Computed values

According to PBE, InAl2SbAs2 in Imm2 has a crystal density of 4.434 g/cm^3, an average nearest-neighbor distance ⟨dNN⟩ of 2.570 Å, a length of lattice vector a of 4.253 Å, a unit-cell edge length b of 4.282 Å, a length of lattice vector c of 18.11 Å and a mean bond length between the Sb site and its 4 nearest neighbours of 2.727 Å.
At the PBEsol level, orthorhombic Pb₂SbVO₆ in Pmm2 shows a crystal density of 7.845 g/cm^3, an average nearest-neighbor distance ⟨dNN⟩ of 2.003 Å, a length of lattice vector a of 3.983 Å, a unit-cell edge length b of 7.791 Å, a length of lattice vector c of 4.660 Å and a mean bond length between the Sb site and its 5 nearest neighbours of 2.091 Å.
At the r2SCAN level, K3NaCuCl6 in R-3m shows a crystal density of 2.240 g/cm^3, an average nearest-neighbor distance ⟨dNN⟩ of 2.663 Å, a length of lattice vector a of 12.59 Å, a length of lattice vector c of 6.751 Å and a mean bond length between the Cu site and its 6 nearest neighbours of 2.478 Å.
At the PBEsol level, hexagonal NbTi₃O₈ (niobium titanium oxide) in P6₃mc shows a crystal density of 4.351 g/cm^3, an average nearest-neighbor distance ⟨dNN⟩ of 1.951 Å, a length of lattice vector a of 5.896 Å, a length of lattice vector c of 9.242 Å and a smallest separation between any niobium atom and another atom of 1.957 Å.
According to PBEsol, β-sodium disulfide has a crystal density of 2.119 g/cm^3, an average nearest-neighbor distance ⟨dNN⟩ of 2.512 Å, a length of lattice vector a of 4.455 Å, a length of lattice vector c of 10.04 Å and a smallest separation between any sodium atom and another atom of 2.790 Å. When it is measured, the density is 2.05 g/cm³ (β, Li2O2 type) and a = 4.494, c = 10.228 Å (β, Li2O2 type, X-ray diffraction).
According to PBE, GeSiC2 in P-4m2 has a crystal density of 4.574 g/cm^3, an average nearest-neighbor distance ⟨dNN⟩ of 1.927 Å, a length of lattice vector a of 3.177 Å, a length of lattice vector c of 4.486 Å and a mean bond length between the Ge site and its 4 nearest neighbours of 1.982 Å.
According to rev-vdW-DF2, trigonal AlBAs₂ in P3m1 has a crystal density of 4.448 g/cm^3, an average nearest-neighbor distance ⟨dNN⟩ of 2.274 Å, a length of lattice vector a of 3.540 Å, a length of lattice vector c of 12.91 Å and a mean radius of the first coordination shell around the arsenic site of 2.283 Å.
According to PBEsol, MnO2 in Fd-3m (-0.75% biaxial strain in the (001) plane) has a crystal density of 4.514 g/cm^3, an average nearest-neighbor distance ⟨dNN⟩ of 1.895 Å, a minimum first-shell coordination distance d_min of Mn of 1.895 Å, a distance from Mn to its farthest first-shell neighbor of 1.902 Å and an ε⊥ (normal to the (001) plane) of 0.677 %. When unstrained MnO2 (pyrolusite, P42/mnm) is measured, the density is 5 g/cm³ (specific gravity).
According to PBE, ZrSnH4 in R-3m has a crystal density of 6.092 g/cm^3, an average nearest-neighbor distance ⟨dNN⟩ of 2.095 Å, a length of lattice vector a of 3.642 Å, a length of lattice vector c of 15.23 Å and a mean bond length between the Sn site and its 8 nearest neighbours of 2.344 Å.
At the PBE level, hexagonal CdHgTe₂ (cadmium mercury telluride) in P6̄m2 (pressure: 2 GPa) shows a crystal density of 7.047 g/cm^3 and a ΔV/V0 of -6.842 %.
At the PBEsol level, M'-type yttrium tantalate shows a crystal density of 7.630 g/cm^3, an average nearest-neighbor distance ⟨dNN⟩ of 1.978 Å, a length of lattice vector a of 5.105 Å, a unit-cell edge length b of 5.422 Å, a length of lattice vector c of 5.287 Å and a β angle of the conventional unit cell of 96.73 degrees. Experimentally, it has a = 5.11, c = 5.292 Å (XRD, on the paper's own axes). Experimentally, YTaO4 (M' monoclinic, P2/c) has a density of 7.55 g/cm³ (lightly doped phosphor).
According to r2SCAN, rhombohedral B₂PSb in R3m has a crystal density of 4.880 g/cm^3, an average nearest-neighbor distance ⟨dNN⟩ of 2.033 Å, a length of lattice vector a of 3.469 Å, a length of lattice vector c of 17.08 Å and a mean bond length between the B site and its 4 nearest neighbours of 2.131 Å.
According to PBE, tetragonal Pb₂SnTiO₆ (lead tin titanium oxide) in I4/m has a crystal density of 8.502 g/cm^3, an average nearest-neighbor distance ⟨dNN⟩ of 2.131 Å, a length of lattice vector a of 5.691 Å, a length of lattice vector c of 8.164 Å and a mean bond length between the Sn site and its 6 nearest neighbours of 2.088 Å.
At the PBE level, trigonal Ge₄PbC₃ in P3m1 shows a crystal density of 6.580 g/cm^3, an average nearest-neighbor distance ⟨dNN⟩ of 2.004 Å, a length of lattice vector a of 3.563 Å, a length of lattice vector c of 12.25 Å and a mean bond length between the Pb site and its 3 nearest neighbours of 2.267 Å.
According to LDA, rhombohedral SrCaPt₃O₈ (strontium calcium platinum oxide) in R3m has a crystal density of 8.071 g/cm^3, an average nearest-neighbor distance ⟨dNN⟩ of 2.059 Å, a length of lattice vector a of 6.251 Å, a length of lattice vector c of 15.34 Å and a mean bond length between the Sr site and its 6 nearest neighbours of 2.417 Å.
According to r2SCAN, SiGeO4 in F-43m has a crystal density of 2.431 g/cm^3 and an average nearest-neighbor distance ⟨dNN⟩ of 1.623 Å.